First-principles data

- antiperovskite Ca3SnO (Pm-3m), +1.5% biaxial strain in the (001) plane: optB86b-vdW average volume per atom 22.5 Å³ per atom; vs measured: unstrained Ca3SnO (Pm-3m): volume 22.59 Å³/atom (diffraction)
- CdNi2F8 (I422): PBE+U average volume per atom 13.2 Å³ per atom
- 2H-silicon, uniaxially strained by +2.4% along [0001]: PBEsol average volume per atom 20.3 Å³ per atom; vs measured: unstrained Si (Fd-3m): volume 20.02 Å³/atom (298 K, diffraction)
- Ta4NbV3C4 (Pm): MACE-MPA-0 (machine-learned potential) average volume per atom 12.9 Å³ per atom
- Cd2Zn3S3Se2 (R3m), uniaxially strained by +1.5% along [0001]: LDA average volume per atom 22.4 Å³ per atom
- Y2AgCuCl8 (P-4): SevenNet-l3i5 (machine-learned potential) average volume per atom 29.6 Å³ per atom
- MnHgTe2 (R3m): LDA (remark: not the ground state) average volume per atom 31.5 Å³ per atom
- InGa3Al2P6 (Cm): PBE average volume per atom 21.7 Å³ per atom
- HfSnS4 (Pmn21), at 20 GPa: PET-MAD-S 1.6 (machine-learned potential) average volume per atom 18.5 Å³ per atom
- Nd2Co3Al5 (Ibam): PBE average volume per atom 17.4 Å³ per atom
- W5Ge3 (P6_3/mcm): r2SCAN average volume per atom 15.2 Å³ per atom
- Pd2Au3Ag (C2/m), biaxially strained by +1% in the (001) plane: EAM (force field) average volume per atom 16.3 Å³ per atom
- PbSi7C4Ge4 (P3m1): GFN1-xTB (tight binding) average volume per atom 17.4 Å³ per atom
- AuAsO2 (R-3m): PBE average volume per atom 14.8 Å³ per atom
- cubic zinc(II) sulfide: PBEsol average volume per atom 19.2 Å³ per atom; vs measured: volume 19.09 Å³/atom (diffraction)
- wurtzite cadmium selenide: PBEsol average volume per atom 28.0 Å³ per atom; vs measured: volume 28.05 Å³/atom (diffraction)
- W5GeSi9 (Imm2), uniaxially strained by -3.6% along [010]: PBEsol average volume per atom 13.3 Å³ per atom
- Ga2InN3 (P-3m1): PBE average volume per atom 10.8 Å³ per atom
- W2TeReO12 (Pmmm): r2SCAN average volume per atom 13.5 Å³ per atom
- Cs2FeGaS4 (C2), biaxially strained by +1.5% in the (001) plane: SevenNet-l3i5 (machine-learned potential) average volume per atom 32.8 Å³ per atom
- TaNbN2 (Amm2): MACE-MPA-0 (machine-learned potential) average volume per atom 10.9 Å³ per atom
- CuAlCr4S8 (F-43m), biaxially strained by +2% in the (111) plane: PBEsol average volume per atom 17.3 Å³ per atom
- WMoO6 (Pmm2): PBE average volume per atom 14.4 Å³ per atom
- W2AgNi (Pmmm): PBE average volume per atom 15.1 Å³ per atom
- rock-salt GeSe (Fm-3m): PBE average volume per atom 22.7 Å³ per atom; vs measured: GeSe (Pnma): volume 22.91 Å³/atom (diffraction)
- FePtPd2Ni4 (P4mm): EAM (force field) average volume per atom 12.3 Å³ per atom
- In3GaH12 (R-3m): PBEsol+D3 average volume per atom 15.3 Å³ per atom
- rock-salt InSe (Fm-3m): r2SCAN average volume per atom 25.0 Å³ per atom
- HfZrMo2N4 (P-6m2), biaxially strained by +2% in the (0001) plane: PET-OMat-S (machine-learned potential) average volume per atom 11.3 Å³ per atom
- MgZn5O6 (R3): optB88-vdW average volume per atom 12.3 Å³ per atom
- ZnCd2Hg3S3Te3 (Cm): LDA average volume per atom 27.9 Å³ per atom
- HZO (P-4m2), uniaxially strained by +2% along [110]: SevenNet-0 (machine-learned potential) average volume per atom 11.6 Å³ per atom